[DFT-PBEsol] ordered In0.25Ga0.75As in Amm2, orthorhombic: mean atomic volume = 24 Å³/atom
[PBE+D3(BJ)] ordered W0.25Mo0.75S1.5Se0.5 in Cm, monoclinic, at 1.5 GPa (remark: doubtful): electron effective mass m* = 0.51 m_0
[PET-OMAD-S (machine-learned potential)] AgInCuSn in Pm, monoclinic, -3% uniaxial strain along [001]: mean atomic volume = 19 Å³/atom
[GFN1-xTB (tight binding)] hexagonal-diamond germanium, at 1.5 GPa: mean atomic volume = 24 Å³/atom; vs experiment: Ge (Fd-3m) at ambient pressure: volume 22.63 Å³/atom (298 K, diffraction)
[PET-OMAD-S (machine-learned potential)] tungsten monophosphide (WP) in I4_1md, tetragonal, on the lattice of TaP: compression modulus = 171 GPa
[DFT-PBE] WHfSi2 in P-6m2, hexagonal, on the lattice of WTiSi2: softest optical mode frequency at q = 0 (negative if unstable) = 116.1 1/cm
[SevenNet-l3i5 (machine-learned potential)] Bi4AsO4Br in C2/m, monoclinic (remark: without LO-TO splitting): top zone-centre optical mode = 434 1/cm
[MACE-MPA-0 (machine-learned potential)] SrHg in Pm-3m, cubic: compression modulus = 27 GPa
[PBE+D3(BJ)] NbMo3Se8 in Imm2: density ρ = 7.017 g/cc, average nearest-neighbor distance ⟨d_NN⟩ = 2.538 Å, lattice parameter a = 3.318 Å, b-axis length = 25.14 Å, cell length c = 5.747 Å, avg. NN distance at the Nb site (6 neighbors) = 2.567 Å
[DFT-PBEsol] In2GaP2As in I-4m2: computed bandgap energy = 0.4 eV
[DFT (LDA)] ZrSi2 in Cmcm, -1% biaxial strain in the (001) plane: density of states N(E) averaged over approximately E_F ± 0.2 eV = 0.212 states/eV per atom
[GFN1-xTB (tight binding)] CuPt-type In0.5Ga0.5P, -1% biaxial strain in the (0001) plane (remark: without LO-TO splitting): top zone-centre optical mode = 349 1/cm; vs experiment: unstrained In0.5Ga0.5P (alloy, F-43m): highest zone-centre phonon 372 cm⁻¹ (infrared transmission)
[hybrid DFT (HSE06)] ordered MgSe0.75Te0.25 in P3m1, trigonal: computed bandgap energy = 2.6 eV
[TPSS] BaPbAsI in Pmm2, orthorhombic (remark: doubtful: the gap is so narrow that the bands may be inverted): hole effective mass (harmonic mean over directions) = 0.875 m_0
[SevenNet-l3i5 (machine-learned potential)] L12 Ag3Au in Pm-3m, cubic: mean atomic volume = 18 Å³/atom
[DFT-PBEsol] ordered Zn0.5Cd0.5Se in R3m, rhombohedral: density ρ = 5.523 g/cc, average nearest-neighbor distance ⟨d_NN⟩ = 2.491 Å, lattice parameter a = 4.135 Å, cell length c = 20.46 Å, avg. NN distance at the Zn site (4 neighbors) = 2.481 Å
[DFT (LDA)] molybdenum(IV) telluride (MoTe2), freestanding sheet, -2% uniaxial strain in its plane, at right angles to a shortest lattice vector (remark: doubtful): density of states N(E) averaged over approximately E_F ± 0.2 eV = 0.170 states/eV per atom
[DFT (LDA)] CoBi2GeO6 in R3, rhombohedral, -0.75% biaxial strain in the (0001) plane: strain component in the direction normal to (0001) = 0.873 %
[SCAN] Ge3NbO8 in P-4m2, tetragonal (remark: doubtful: it includes the strain energy of another functional's geometry): heat of formation = -1.8 eV/atom
[SCAN] Ti3VSi8 in Amm2, orthorhombic: density of states N(E) averaged over approximately E_F ± 0.4 eV = 0.333 states/eV per atom
[DFT (r2SCAN)] TiNbAlC in P63mc: density ρ = 5.272 g/cc, average nearest-neighbor distance ⟨d_NN⟩ = 2.317 Å
[optB86b-vdW] titanium(IV) oxide (TiO2) in P6_222, hexagonal: computed minimum direct band gap = 3.433 eV; vs experiment: TiO2 (anatase, I41/amd): smallest direct gap 3.5 eV
[DFT (r2SCAN)] Pb5Ge11 in P3m1, +3% biaxial strain in the (0001) plane: mean atomic volume = 30 Å³/atom
[SevenNet-0 (machine-learned potential)] LiAgO in I4/mmm, tetragonal, started as I-4m2: energy relative to the R3m phase = -196.5 meV/atom
[DFT-PBEsol] ordered In0.5Ga0.5Sb in P3m1, trigonal (remark: doubtful): Voigt–Reuss–Hill shear modulus = 23.54 GPa, Young's modulus (Voigt–Reuss–Hill average) = 60.33 GPa, elastic stiffness coefficient c11 = 78.70 GPa, elastic stiffness coefficient c12 = 31.69 GPa, elastic stiffness coefficient c13 = 24.11 GPa, elastic stiffness coefficient c33 = 97.24 GPa
[PET-OMat-S (machine-learned potential)] WTiO4 in P2_1/c, monoclinic, +2% uniaxial strain along [100], other dimensions held: strain energy E_s = 4.399 meV/atom, axial stress under uniaxial loading (tensile positive) = 6.003 GPa
[PBE+D3] SnSi3O8 in P2/m (remark: doubtful: it includes the strain energy of another functional's geometry): heat of formation = -2.3 eV/atom
[DFT-PBE] Zr3CN in R3c: mean atomic volume = 15 Å³/atom
[PBEsol0] HfTi2GeO8 in P2/m, monoclinic: computed minimum direct band gap = 3.978 eV
[DFT-PBE] C3Si in P-4m2, tetragonal: mean atomic volume = 8 Å³/atom
[DFT (r2SCAN)] ordered InSbSe1.5Te1.5 in Imm2, orthorhombic, -3% uniaxial strain along [001]: computed bandgap energy = 0.0 eV
[DFT (r2SCAN)] KTaS3 in R3m, rhombohedral, at 2 GPa: volume change = -3.210 %